Within r2SCAN+rVV10, CaBiMn2GaO8 in P21/m is found to have an atomic volume of 11.9 Å3/atom.

Within r2SCAN, hexagonal Si₃Ti₅ is found to have an atomic volume of 15.3 Å3/atom. As measured, it has a volume of 15.57 Å³/atom (diffraction).

AlBiF₆ in R3̄, no. 148 was studied in r2SCAN, where its atomic volume equals 13.8 Å3/atom.

O₄₉Ta₂Ti₂₂ in Pmm2, no. 25 was studied in r2SCAN+U, where its atomic volume equals 11.4 Å3/atom.

Mo₄N₁₅Ti₁₂ in I4/mmm, no. 139 was studied in r2SCAN, where its atomic volume equals 9.8 Å3/atom.

LaCd11 in I41/amd was studied in r2SCAN, where its atomic volume equals 22.6 Å3/atom.

Within r2SCAN, La₆Os₃Ru₁₃Th₂ in R3̄m, no. 166 is found to have an atomic volume of 19.0 Å3/atom.

Within PBEsol, AlN₄Ta₃ in P6₃/mmc, no. 194 is found to have an atomic volume of 10.0 Å3/atom.

BeHoSi in P6₃/mmc, no. 194 was studied in r2SCAN, where its atomic volume equals 17.2 Å3/atom.

GeLi₂S₂Se₂Zn in Pc, no. 7 was studied in r2SCAN+rVV10, where its atomic volume equals 21.4 Å3/atom.

CGe₂Sc₆Se₃ in C2/m, no. 12 was studied in r2SCAN, where its atomic volume equals 19.5 Å3/atom.

AsMn₈O₃₃Sb₁₅ in Pm, no. 6 was studied in r2SCAN+U, where its atomic volume equals 16.1 Å3/atom.

Within PBEsol, MnSi₂ in I4/mmm, no. 139 is found to have an atomic volume of 11.5 Å3/atom.

Be₂Cl₄S₃Se₃Sn₃ in P1̄, no. 2 (ISPIN = 1) was studied in r2SCAN, where its atomic volume equals 30.0 Å3/atom.

NaRuSi in P4/nmm was studied in r2SCAN, where its atomic volume equals 19.4 Å3/atom.

Within HSEsol, In3AlF6 in Immm is found to have an atomic volume of 17.6 Å3/atom.

Within r2SCAN, NaS₃Zr₂ in P3̄m1, no. 164 is found to have an atomic volume of 19.3 Å3/atom.

Within r2SCAN+U, FeSiO3 in P21/c is found to have an atomic volume of 11.0 Å3/atom. As measured, FeSiO3 (Pbca) has a volume of 10.94 Å³/atom (diffraction).

Within r2SCAN, Eu3GaO in Cmcm is found to have an atomic volume of 24.3 Å3/atom.

Within r2SCAN, KNbO₅Si in P2₁/c, no. 14 is found to have an atomic volume of 13.1 Å3/atom.

B₆NbTa₂ in P6/mmm, no. 191 was studied in r2SCAN, where its atomic volume equals 9.2 Å3/atom.

Within r2SCAN, RbIrGa4Ge2 in P4/mmm is found to have an atomic volume of 19.9 Å3/atom.

Within r2SCAN, Au₂MoNb₂Re in P4mm, no. 99 is found to have an atomic volume of 16.8 Å3/atom.

Au₆GaIn₁₇Ni₃ in P31m, no. 157 was studied in r2SCAN, where its atomic volume equals 21.9 Å3/atom.

La₃LiO₁₂Sb₂SrZn in Pc, no. 7 was studied in r2SCAN, where its atomic volume equals 12.8 Å3/atom.

Within r2SCAN, AlAu₃Hf₄N₂ in P3̄m1, no. 164 is found to have an atomic volume of 16.3 Å3/atom.

Within r2SCAN, Hf4Ge4Si4H in Cm (no spin) is found to have an atomic volume of 15.9 Å3/atom.

Ga₃Te₆Y in P3̄1c, no. 163 was studied in r2SCAN+rVV10, where its atomic volume equals 40.0 Å3/atom.

Within r2SCAN+D4, AsHO₃ in P1̄, no. 2 is found to have an atomic volume of 9.3 Å3/atom.

Within r2SCAN+rVV10, Be₂MgTe₅Zn₂ in C2, no. 5 is found to have an atomic volume of 26.6 Å3/atom.

Within r2SCAN, Hf₂Sc₃Si₃ in P6₃/mcm, no. 193 is found to have an atomic volume of 19.2 Å3/atom.

Ir₃Sn₂Y in Pmmn, no. 59 was studied in r2SCAN, where its atomic volume equals 20.1 Å3/atom.